MgSn<sub>2</sub>O<sub>3</sub>(100) (Cmcm); DFT (r2SCAN); ionization energy 4.7 eV
NbVInC (P-3m1), wavelength: 633, thickness: 10; DFT (PBEsol); mean absorption of a small sphere in water from 400 to 700 nm 11.3 μm² per μm³; mean absorption of a small sphere in water from 700 to 1350 nm 5.0 μm² per μm³; mean ε2 of the transitions between bands from 800 to 2500 nm 30.2
Ti4Rh7Si6 (Im-3m); DFT (r2SCAN); volume 14 Å³ per atom
Li2SnSe3 (Cc); derived from AMSET without the carriers' screening of phonons (r²SCAN's bands fitted to HSE06's, with spin-orbit coupling), and from the phonons' Boltzmann equation (r²SCAN); peak figure of merit with holes at 600 K for the lattice scaled from 300 K 0.115
Y<sub>3</sub>As<sub>2</sub>Se (Immm); DFT (r2SCAN); volume 24 Å³ per atom
TmCoC (P42/mmc); r²SCAN+rVV10 (remark: 4f moments left out); magnetic moment 0.0 μB per atom
YNi4B (P6/mmm), gap: HSE06; Meep, on r²SCAN; mask's difference in best focus between two pitches 9.2 nm; contrast of the mask's dense lines 94.6 %
Pr3CdN (Pm-3m); DFT (r2SCAN); bulk modulus 72 GPa
Cr2SiO4 (Fddd); DFT (r2SCAN); density 4.27 g/cm³; energy above competing phases 113 meV/atom; cohesive energy 5.63 eV/atom
PrHfF<sub>7</sub> (P2<sub>1</sub>); DFT (r2SCAN); density 4.96 g/cm³; energy above competing phases 27 meV/atom
NaCl-type ZnSe; DFT (r2SCAN); spin polarisation of the current, negative for the minority spin 0.00 %; lowest plasma frequency of any direction 2.40 eV; highest plasma frequency of any direction 2.40 eV; resistivity times mean free path 43.2 10⁻¹⁶ Ω m²; resistivity times mean free path, along the best axis 43.2 10⁻¹⁶ Ω m²; resistivity times mean free path, along the worst axis 43.2 10⁻¹⁶ Ω m²
Ag<sub>2</sub>HgGeS<sub>4</sub> (I-42m); hybrid DFT (HSE06); theoretical least direct gap 1.25 eV
CrGa2 (C2/c); DFT (r2SCAN); bulk modulus 80 GPa
HfNb<sub>2</sub>C<sub>3</sub> (P-3m1); DFT (r2SCAN); shear modulus 212 GPa; Young's modulus 511 GPa
TlTcO<sub>3</sub> (Pm-3m); DFT (r2SCAN); volume 12 Å³ per atom
PdPtB(111) (Fdd2); DFT (r2SCAN); surface energy 1.5 J/m²
L10 AgSbTe<sub>2</sub>; r²SCAN+rVV10; density 7.26 g/cm³; energy above competing phases 67 meV/atom; cohesive energy 2.79 eV/atom; states at Fermi level 0.35 per eV per atom; vs lab value: AgSbTe2 (Fm-3m): density 7.12 g/cm³ (composition may be Ag19Sb29Te52)
NaGdCu<sub>2</sub>F<sub>8</sub> (I422); hybrid DFT (HSE06) (remark: without scattering by spins); lattice thermal conductivity along a at 300 K by the Boltzmann equation in HSE06 1.63 W/(m K); lattice thermal conductivity along b at 300 K by the Boltzmann equation in HSE06 1.63 W/(m K); lattice thermal conductivity along c at 300 K by the Boltzmann equation in HSE06 2.13 W/(m K); mean lattice thermal conductivity with one isotope of each element at 300 K by the Boltzmann equation in HSE06 1.80 W/(m K); lattice thermal conductivity in its best direction at 300 K by the Boltzmann equation in HSE06 2.13 W/(m K)
MgCdSeS (Pca2<sub>1</sub>), temperature: 300; DFT (r2SCAN); lattice thermal conductivity in its best direction at 300 K by the Boltzmann equation in r2SCAN 5.90 W/(m K); mean lattice thermal conductivity with one isotope of each element at 300 K by the Boltzmann equation in r2SCAN 5.01 W/(m K); share of the heat-carrying phonons' scattering that is by four-phonon collisions at 300 K by the Boltzmann equation in r2SCAN 14.0 %; free path beyond which half of the heat is carried at 300 K by the Boltzmann equation in r2SCAN 152.7 nm; lattice thermal conductivity along a at 300 K by the Boltzmann equation in r2SCAN 4.47 W/(m K); lattice thermal conductivity along b at 300 K by the Boltzmann equation in r2SCAN 4.31 W/(m K)
HfRh (Pm-3m), (210) surface; DFT (r2SCAN); surface energy 1.9 J/m²
wurtzite MgSe; an independent-particle absorption spectrum (r²SCAN, shifted to HSE06's gap); theoretical height of the onset of absorption above the band gap 0.07 eV; birefringence at 589 nm 0.021; refractive index at 589 nm 2.16; vs lab value: MgSe (rock salt, Fm-3m): refractive index 2.44 (at 589 nm)
Sc<sub>5</sub>Pd<sub>2</sub> (Cccm); DFT (r2SCAN); magnetic moment 0.0 μB per atom
KRh4Sb12 (Im-3), (110) surface; DFT (r2SCAN); surface energy 0.8 J/m²
Li3VO4 (Pmn21); DFT (r2SCAN); volume 10 Å³ per atom; vs lab value: volume 10.65 Å³/atom (diffraction)
TiTaMo (C2/m); DFT (r2SCAN); shear modulus 73 GPa; Young's modulus 195 GPa
Ca<sub>2</sub>Sb<sub>2</sub>S<sub>5</sub> (P2<sub>1</sub>/c); r²SCAN+rVV10; shear modulus 22 GPa; Young's modulus 54 GPa
Sr<sub>3</sub>AlSb<sub>3</sub> (Cmce); r²SCAN+rVV10; formation energy -1.1 eV per atom
β-Al<sub>2</sub>TiO<sub>5</sub> (Cmcm); r²SCAN+rVV10; formation energy -3.3 eV per atom; vs lab value: formation enthalpy -2625.5 kJ/mol (298 K)
tetragonal Pb<sub>3</sub>O<sub>4</sub>; r²SCANh; theoretical least direct gap 2.24 eV; theoretical band gap with spin-orbit coupling 2.11 eV; density 8.74 g/cm³; energy above competing phases -30 meV/atom; vs lab value: band gap 2.25 eV (red lead), density 8.9 g/cm³ (minium, tetragonal)
Cu<sub>2</sub>ZnGeTe<sub>3</sub>Se (Cm); r²SCAN+rVV10; width of the hyperbolic range of photon energy 0.00 eV; chroma C* 5; lightness L* 62; redness a* -3; yellowness b* -3; share of sunlight that a flat surface absorbs 67 %
BaCu<sub>2</sub>O<sub>2</sub> (I4<sub>1</sub>/amd), temperature: 300, mass of: Ba, mass: 87.6; Boltzmann equation in r²SCAN+U, with Ba's mass set to 87.6; mean lattice thermal conductivity at 300 K by the Boltzmann equation in r2SCAN+U, with one element's mass changed 2.81 W/(m K); lattice thermal conductivity in its best direction at 300 K by the Boltzmann equation in r2SCAN+U, with one element's mass changed 3.00 W/(m K); lattice thermal conductivity in its worst direction at 300 K by the Boltzmann equation in r2SCAN+U, with one element's mass changed 2.41 W/(m K); ratio of the best direction's lattice thermal conductivity to the worst's at 300 K by the Boltzmann equation in r2SCAN+U, with one element's mass changed 1.25; mean lattice thermal conductivity with one isotope of each element at 300 K by the Boltzmann equation in r2SCAN+U, with one element's mass changed 2.82 W/(m K); mean width of the phonons, as a share of their frequency, at 300 K by the Boltzmann equation in r2SCAN+U, with one element's mass changed 4.07 %
Ba<sub>2</sub>CrVO<sub>6</sub> (P6<sub>3</sub>/mmc); r²SCAN+U; shear modulus 92 GPa; Young's modulus 227 GPa